r²SCAN+U run on MgCrSiO₄ (Imma) finished: volume = 9.9 Å³/atom
DFT (r2SCAN) run on SrSi₂ (P-3m1), nonmagnetic calculation finished: volume = 23.5 Å³/atom; vs measured: SrSi2 (P4132): volume = 23.26 Å³/atom (diffraction)
r²SCAN+U run on NiCo₃ScO₈ (C2/m) finished: energy of formation = -1.56 eV/atom
TASK run on SrAs2O6 (P-31m) finished: calculated band gap = 5.34 eV
hybrid DFT (HSE06) run on Th₂AsON (Cmmm) finished: net moment = 0.00 μB/atom
DFT (r2SCAN) run on SmFeN₂ (P4/mmm) finished: energy of formation = -0.96 eV/atom
DFT-PBE run on MgMoO₄ (F-43m) finished: density = 1.92 g/cm³, energy above competing phases = -23 meV/atom, cohesive energy = 5.71 eV/atom
r²SCAN+U+rVV10 run on Tl₂CuFeCl₆ (Fm-3m) finished: density = 5.36 g/cm³, energy above competing phases = 29 meV/atom